Li3NdBi2 (P-3m1): theory against experiment

Lattice constant c: calculated: GGA-PBEsol 7.36 Å | lab: 7.422 Å (single crystal, 200 K, single-crystal X-ray diffraction)
Lattice constant a: calculated: GGA-PBEsol 4.657 Å | lab: 4.66 Å (200 K, diffraction)
Volume: calculated: r²SCAN+rVV10 23.44 Å³/atom; GGA-PBEsol 23.05 Å³/atom; MACE-MPA-0 (machine-learned potential) 23.67 Å³/atom; PET-OMat-S (machine-learned potential) 23.92 Å³/atom; r²SCAN 23.73 Å³/atom | lab: 23.26 Å³/atom (200 K, diffraction)